1. titanium monosilicide (TiSi) (Cmmm): PBEsol unit-cell parameter a 3.616 angstrom, cell length b 4.127 angstrom, c-axis lattice parameter 3.786 angstrom
2. ordered Ba0.5Sr0.5TiO3 (I4mm), nickel dopant on a titanium site (Ni_Ti), substitution level 1/6: PBE unit-cell parameter a 5.593 angstrom, c-axis lattice parameter 7.995 angstrom, mean distance between the dopant and its 5 nearest neighbours 1.946 angstrom, relative change in volume per atom -2.439 %
3. MnFePtNi (R3m): PBEsol (remark: not the ground state) unit-cell parameter a 2.670 angstrom, c-axis lattice parameter 24.67 angstrom, crystal density 11.92 g cm⁻³, mean nearest-neighbour distance 2.510 angstrom, shortest nearest-neighbor distance 2.421 angstrom
4. Li2ZrWO6 (R3), Nb substituting for W, 1 in 4: PBEsol unit-cell parameter a 5.177 angstrom, c-axis lattice parameter 13.94 angstrom, mean distance between the dopant and its 6 nearest neighbours 1.984 angstrom, relative change in volume per atom 0.624 %
5. zirconium nitride (ZrN) (P63/mmc): PBE unit-cell parameter a 3.193 angstrom, c-axis lattice parameter 5.681 angstrom, crystal density 6.969 g cm⁻³, mean nearest-neighbour distance 2.327 angstrom, shortest nearest-neighbor distance 2.327 angstrom; vs measured: ZrN (NaCl type, Fm-3m): density 7.349 g/cm³ (X-ray density)
6. Zr3N2 (R-3c), Sn substituting for Zr, 8.33% Sn: PBE unit-cell parameter a 5.713 angstrom, c-axis lattice parameter 15.79 angstrom, mean distance between the dopant and its 4 nearest neighbours 2.631 angstrom, relative change in volume per atom 1.953 %
7. HfTa2C3 (Immm): LDA unit-cell parameter a 3.152 angstrom, cell length b 4.463 angstrom, c-axis lattice parameter 9.463 angstrom
8. TlI (Cmcm), Se substituting for I, 1 in 12: r2SCAN+rVV10 unit-cell parameter a 4.448 angstrom, cell length b 12.89 angstrom, c-axis lattice parameter 5.188 angstrom, mean distance between the dopant and its 7 nearest neighbours 3.268 angstrom, relative change in volume per atom -2.658 %
9. ordered GaP0.25As0.5Sb0.25 (Cm): PBEsol unit-cell parameter a 13.41 angstrom, cell length b 4.045 angstrom, c-axis lattice parameter 7.007 angstrom, crystal density 5.162 g cm⁻³, mean nearest-neighbour distance 2.424 angstrom, conventional unit-cell parameter β 100.0 degrees
10. Hg2TiSe4 (C2): r²SCAN unit-cell parameter a 8.249 angstrom, cell length b 11.54 angstrom, c-axis lattice parameter 5.833 angstrom, crystal density 6.467 g cm⁻³, mean nearest-neighbour distance 2.489 angstrom, average distance d_avg from Ti to the 4 nearest atoms 2.410 angstrom
11. K3AuGe4 (Pmmn): PBEsol unit-cell parameter a 6.571 angstrom, cell length b 11.90 angstrom, c-axis lattice parameter 6.076 angstrom, crystal density 4.227 g cm⁻³, mean nearest-neighbour distance 2.834 angstrom, shortest nearest-neighbor distance 2.555 angstrom; vs measured: a = 6.655, b = 11.911, c = 6.081 Å (on the paper's own axes)
12. SnSSe (P3m1), chlorine dopant on a selenium site (Cl_Se) (site 2 of 3), substitution level 1/12: r2SCAN+D3(BJ) unit-cell parameter a 3.745 angstrom, c-axis lattice parameter 18.30 angstrom, mean distance between the dopant and its 3 nearest neighbours 2.764 angstrom, relative change in volume per atom 0.032 %
13. ordered Si0.5Ge0.25Sn0.25 (R3m), bismuth dopant on a tin site (Bi_Sn), substitution level 1/7: PBEsol unit-cell parameter a 4.074 angstrom, c-axis lattice parameter 20.14 angstrom, mean distance between the dopant and its 4 nearest neighbours 2.684 angstrom, relative change in volume per atom 0.727 %
14. tungsten diselenide (WSe2), isolated sheet: PBEsol unit-cell parameter a 3.270 angstrom, distance between the outermost atomic planes 3.350 angstrom
15. ThCr2Si2-type LaNi2As2: r²SCAN unit-cell parameter a 4.122 angstrom, c-axis lattice parameter 10.15 angstrom, crystal density 7.817 g cm⁻³, mean nearest-neighbour distance 2.534 angstrom, shortest nearest-neighbor distance 2.360 angstrom; vs measured: c = 9.93 Å (tetragonal ThCr2Si2-type, diffraction)
16. CoNiSi (F-43m), germanium dopant on a silicon site (Ge_Si), substitution level 1/8: PBEsol unit-cell parameter a 5.303 angstrom, mean distance between the dopant and its 4 nearest neighbours 2.334 angstrom, relative change in volume per atom 0.814 %
17. chalcopyrite BeSiAs2 (I-42d): r²SCAN unit-cell parameter a 5.338 angstrom, c-axis lattice parameter 10.65 angstrom, crystal density 4.091 g cm⁻³, mean nearest-neighbour distance 2.285 angstrom, shortest nearest-neighbor distance 2.259 angstrom
18. Ge3SSeTe (Cm): PBE unit-cell parameter a 17.64 angstrom, cell length b 4.006 angstrom, c-axis lattice parameter 4.259 angstrom, crystal density 5.099 g cm⁻³, mean nearest-neighbour distance 2.616 angstrom, conventional unit-cell parameter β 98.97 degrees
19. indium monosulfide (InS) (R3m), arsenic dopant on a sulfur site (As_S) (site 2 of 2), substitution level 1/14: PBE+D3(BJ) unit-cell parameter a 3.918 angstrom, c-axis lattice parameter 23.72 angstrom, mean distance between the dopant and its 3 nearest neighbours 2.601 angstrom, relative change in volume per atom 0.376 %
20. LiAuS (Fddd), zinc dopant on a lithium site (Zn_Li), substitution level 1/8: r²SCAN unit-cell parameter a 8.784 angstrom, cell length b 9.229 angstrom, c-axis lattice parameter 11.24 angstrom, mean distance between the dopant and its 4 nearest neighbours 2.382 angstrom, relative change in volume per atom -0.381 %
21. niobium disilicide (NbSi2) (P3112), nickel dopant on a silicon site (Ni_Si), substitution level 1/18: PBEsol unit-cell parameter a 4.761 angstrom, c-axis lattice parameter 6.585 angstrom, mean distance between the dopant and its 14 nearest neighbours 2.805 angstrom, relative change in volume per atom -0.128 %
22. In5GaSb6 (Pm): PBEsol unit-cell parameter a 7.882 angstrom, cell length b 4.583 angstrom, c-axis lattice parameter 11.18 angstrom, conventional unit-cell parameter β 90.12 degrees
23. Sn (Imma): PBE unit-cell parameter a 5.762 angstrom, cell length b 6.058 angstrom, c-axis lattice parameter 3.228 angstrom, crystal density 6.998 g cm⁻³, mean nearest-neighbour distance 3.066 angstrom, shortest nearest-neighbor distance 3.066 angstrom; vs measured: Sn (A5, I41/amd): density 7.3 g/cm³ (298 K)
24. zinc-blende gallium arsenide: PBE unit-cell parameter a 5.768 angstrom; vs measured: a = 5.654 Å (zinc blende, 300 K)
25. NbSiC2 (P63mc): LDA unit-cell parameter a 3.161 angstrom, c-axis lattice parameter 10.97 angstrom, crystal density 5.073 g cm⁻³, mean nearest-neighbour distance 1.940 angstrom, shortest nearest-neighbor distance 1.905 angstrom
26. Sr2ZnP2 (C2/c): PBE unit-cell parameter a 9.008 angstrom, cell length b 12.52 angstrom, c-axis lattice parameter 6.225 angstrom
27. VZrTiN3 (P3m1): PBEsol unit-cell parameter a 3.040 angstrom, c-axis lattice parameter 7.378 angstrom
28. manganese titanate-II: PBE unit-cell parameter a 5.181 angstrom, c-axis lattice parameter 14.02 angstrom; vs measured: a = 5.205, c = 13.7 Å (LiNbO3 structure (MnTiO3 II))
29. indium antimonide (InSb), (10-10)-cut slab, approximately 12 Å thick: PBEsol unit-cell parameter a 4.600 angstrom, cell length b 7.568 angstrom, mean nearest-neighbour distance 2.792 angstrom, distance between the outermost atomic planes 9.877 angstrom
30. CdTiH3F3 (Pmmm): PBEsol unit-cell parameter a 3.648 angstrom, cell length b 3.821 angstrom, c-axis lattice parameter 8.644 angstrom
31. TiMoN2 (P63/mmc), manganese dopant on a titanium site (Mn_Ti), substitution level 1/8: PBEsol (remark: doubtful) unit-cell parameter a 2.818 angstrom, c-axis lattice parameter 11.04 angstrom, mean distance between the dopant and its 6 nearest neighbours 2.085 angstrom, relative change in volume per atom -1.439 %
32. ordered Mg0.25Cd0.25Zn0.5O (Pm): PBE unit-cell parameter a 5.425 angstrom, cell length b 3.362 angstrom, c-axis lattice parameter 5.881 angstrom